DFT results

magnesium indium selenide (MgIn₂Se₄) (R-3m, no. 166) by DFT (r2SCAN) → average volume per atom 28 Å^3/atom
iron arsenide (FeAs) (P4/nmm, no. 129) by DFT (r2SCAN) → average volume per atom 21 Å^3/atom [measured: FeAs (Pnma): volume = 13.81 Å³/atom (diffraction)]
Pd₆CoMo (P6₃/mmc, no. 194) by DFT (r2SCAN) → average volume per atom 15 Å^3/atom
TlNaSe₂ (R-3m, no. 166) by r2SCAN+rVV10 → average volume per atom 25 Å^3/atom
IrLi₄O₅ (P-1, no. 2) by DFT (r2SCAN) → average volume per atom 9 Å^3/atom
titanium diboride (TiB₂) (R-3m, no. 166) by DFT (PBE) → average volume per atom 9 Å^3/atom [measured: TiB2 (P6/mmm): volume = 8.55 Å³/atom (diffraction)]
TlIn3S5 (C2/m) by hybrid DFT (HSE06) → average volume per atom 25 Å^3/atom [measured: volume = 23.56 Å³/atom (diffraction)]
GaTlRb₂F₆ (F-43m, no. 216) by hybrid DFT (HSE06) → average volume per atom 19 Å^3/atom
MoHfI₂Br₅ (P2/c, no. 13) by r2SCAN+U+rVV10 → average volume per atom 38 Å^3/atom
gallium fluoride (GaF₃) (R-3c, no. 167) by r2SCAN+rVV10 → average volume per atom 11 Å^3/atom [measured: volume = 11.77 Å³/atom (293 K, diffraction)]
potassium tetrafluoroscandate (KScF₄) (P4/mmm, no. 123) by DFT (r2SCAN) → average volume per atom 18 Å^3/atom [measured: KScF4 (C2/m): volume = 16.71 Å³/atom (293 K, diffraction)]
Co2BeGe2 (I4/mmm), no spin by DFT (r2SCAN) → average volume per atom 12 Å^3/atom
Tm₄SiC₂ (Cmcm, no. 63) by DFT (r2SCAN) → average volume per atom 19 Å^3/atom
Ni₄RbO₈ (C2/m, no. 12) by r2SCAN+rVV10 → average volume per atom 14 Å^3/atom
Pt₅Mg₃O₁₂ (Cmmm, no. 65) by DFT (r2SCAN) → average volume per atom 11 Å^3/atom
CrPt3Ge (P4/nmm) by DFT (PBE) → average volume per atom 16 Å^3/atom
MnBF₅ (Cmc2₁, no. 36) by r2SCAN+U+rVV10 → average volume per atom 13 Å^3/atom
calcium zirconium borate (CaZr(BO₃)₂) (R-3c, no. 167) by DFT (r2SCAN) → average volume per atom 11 Å^3/atom
PdRb₂As₂ (Cmcm, no. 63) by DFT (r2SCAN) → average volume per atom 33 Å^3/atom
AgFeO2 (Pna21) by DFT (PBE) → average volume per atom 14 Å^3/atom [measured: AgFeO2 (R-3m): volume = 12.39 Å³/atom (diffraction)]
Ag₆Ti₂Li₇ (P-3m1, no. 164) by DFT (r2SCAN) → average volume per atom 17 Å^3/atom
calcio-olivine (dicalcium silicate) by DFT (r2SCAN) → average volume per atom 14 Å^3/atom [measured: volume = 13.81 Å³/atom (diffraction)]
Ag2HgSnS4 (Pmn21) by r2SCAN+rVV10 → average volume per atom 24 Å^3/atom
Ca₂C₆S (R-3m, no. 166) by r2SCAN+rVV10 → average volume per atom 13 Å^3/atom
SrLiP (P6₃/mmc, no. 194) by hybrid DFT (HSE06) → average volume per atom 22 Å^3/atom
VLiO₂ (P-1, no. 2) by r2SCAN+U → average volume per atom 9 Å^3/atom
Be₄Ru₄La (P4₂/n, no. 86) by DFT (r2SCAN) → average volume per atom 14 Å^3/atom
Cu₂Rh (P-3m1, no. 164), spin-restricted by DFT (r2SCAN) → average volume per atom 12 Å^3/atom
scheelite lutetium niobate by DFT (PBE) → average volume per atom 12 Å^3/atom
Ca₂SrTeO₆ (P2₁/c, no. 14), spin-restricted by DFT (r2SCAN) → average volume per atom 14 Å^3/atom
TiCr2 (P6/mmm) by DFT (r2SCAN) → average volume per atom 16 Å^3/atom [measured: TiCr2 (P63/mmc): volume = 14.05 Å³/atom (diffraction)]
HoCsTe₂ (R-3m, no. 166) by DFT (PBE) → average volume per atom 40 Å^3/atom